First-principles data

1. KCd2InTe4 [I-42m]: r²SCAN computed band gap 1.04 eV
2. MgYIr2Ga2 [P-3m1]: r²SCAN electrical resistivity at 300 K 21.6 uOhm cm
3. orthorhombic SrPdO3 [Cmcm]: GGA-PBEsol CBM effective mass 1.23 m_0
4. trigonal CaBeSbH [P3m1]: r²SCAN ρ 4.121 g/cm³, avg. NN distance rNN 1.944 angstrom, a-axis length 4.118 angstrom, lattice parameter c 4.717 angstrom, mean distance d_avg of the 3 nearest atoms from the Ca site 2.403 angstrom
5. ScInS2 [R3m], -3.6% biaxial strain in the (0001) plane: GGA-PBEsol average volume per atom 20.3 Å^3/atom
6. Ni4Zn3Al [I4/mmm]: r²SCAN lowest q = 0 optical phonon frequency ν_opt (minus sign if imaginary) 163.7 cm^-1
7. CuAlCOCl4 [P-1]: LC-ωPBE computed band gap 11.27 eV
8. TaNb3Se2 [P4mm]: rVV10 bulk modulus B0 78 GPa
9. rhombohedral NaSbSe2 [R3m]: WC E_f -0.61 eV atom⁻¹
10. cubic RhPdAs [F-43m], in the unit cell of RhNiAs: r²SCAN near-Fermi-level density of states (DOS, window half-width ≈ 0.2 eV) 0.506 states/eV per atom, average Fermi velocity 4.841 10⁵ m/s, free-carrier plasma energy averaged over all directions 5.661 eV, directionally averaged resistivity–mean free path product 11.45 10⁻¹⁶ Ω m²
11. ZrSnTe4 [I-4], on the lattice of TiSnTe4: HISS+SOC computed band gap 0.86 eV
12. antiperovskite Ti3InC [Pm-3m]: N12 average volume per atom 14.7 Å^3/atom
13. ZnNi2Sb [Fm-3m], on the lattice of MgNi2Sb: LDA (VWN) computed band gap 0.00 eV
14. orthorhombic InGaTe3 [Cmc2_1]: HSE06+D3(BJ) computed band gap 0.92 eV
15. bcc tantalum, -0.5% equibiaxial strain in (111): r²SCAN phonon-induced electrical resistivity parallel to the basal plane at 300 K 14.20 uOhm cm, c-axis electron-phonon resistivity at 300 K 14.18 uOhm cm, λ 1.017, electron mean free path λ (300 K) 3.381 nm [lab value: unstrained Ta (Im-3m): resistivity = 12.4 μΩ cm (bulk), resistivity = 13.5 μΩ cm (bulk), electron–phonon coupling constant = 0.67 (by McMillan's formula, inverted McMillan formula from Tc and the Debye temperature)]
16. tetragonal ZrTiGe [P4/nmm]: r²SCAN+SOC near-Fermi-level density of states (DOS, window half-width ≈ 0.4 eV) 0.772 states/eV per atom
17. HfSnS3Se [Pm]: LDA E_f -1.05 eV atom⁻¹
18. MoIr2Cu [I4/mmm]: LDA average volume per atom 13.5 Å^3/atom
19. NiAs-type niobium monosulfide: GGA-PBEsol E_f -1.11 eV atom⁻¹
20. Ba2ZnO3 [Cmc21]: rigid-ion Morse (force field) (remark: doubtful) bulk modulus B0 56 GPa
21. tetragonal Re3Si4 [I4/mmm]: SG4 near-Fermi-level density of states (DOS, window half-width ≈ 0.2 eV) 0.391 states/eV per atom
22. orthorhombic RuPt3 [Cmmm]: PET-MAD-S 1.6 (machine-learned potential) lowest q = 0 optical phonon frequency ν_opt (minus sign if imaginary) 87.80 cm^-1
23. rhombohedral ordered LiMg0.5Zn0.5N [R3m], shear strain of +3% between the [11-20] and [1-100] directions: DSH computed direct gap Eg,dir 3.100 eV
24. monoclinic AgSbS [C2/m], P = 1.5 GPa: HSE06 average volume per atom 23.9 Å^3/atom
25. Zr2NbIn [P4/mmm]: HSE06 computed band gap 0.00 eV
26. Os3RuSe8 [R-3]: mBEEF (remark: doubtful: it includes the strain energy of another functional's geometry) mixing enthalpy with respect to Pa-3 RuSe2 and Pa-3 OsSe2 -1.050 meV per atom
27. orthorhombic TaRuSi [Cmcm]: GGA-PBEsol E_f -0.57 eV atom⁻¹
28. Lu2GeMoO8 [I-4]: WC computed band gap 2.53 eV
29. tetragonal BaRh2GeAs [I4mm], -1.5% equibiaxial strain in (001): vdW-DF2 near-Fermi-level density of states (DOS, window half-width ≈ 0.2 eV) 0.521 states/eV per atom, E_strain 3.632 meV per atom, direction-averaged in-plane stress σip (positive for tension) -1.675 GPa
30. CdI2-type nickel dioxide, ε_[1-100] = +1.5%, uniaxial: rev-vdW-DF2 lowest q = 0 optical phonon frequency ν_opt (minus sign if imaginary) 479.4 cm^-1, isotropic average of the lattice thermal conductivity tensor at 300 K 187.3 W/(m K), phonon thermal conductivity perpendicular to the c-axis at 300 K 279.3 W/(m K), phonon thermal conductivity along the c-axis at 300 K 3.171 W/(m K), average κL at 300 K (isotopically pure) 218.6 W/(m K)
31. tetragonal Hf3TiCN3 [I4mm]: HSE06 (remark: doubtful: it includes the strain energy of another functional's geometry) E_f -1.63 eV atom⁻¹
32. rhombohedral In5Al2P7 [R3m]: GGA-PBEsol vt (polycrystal) 2.898 km/s, Debye temperature (elastic) 334.1 K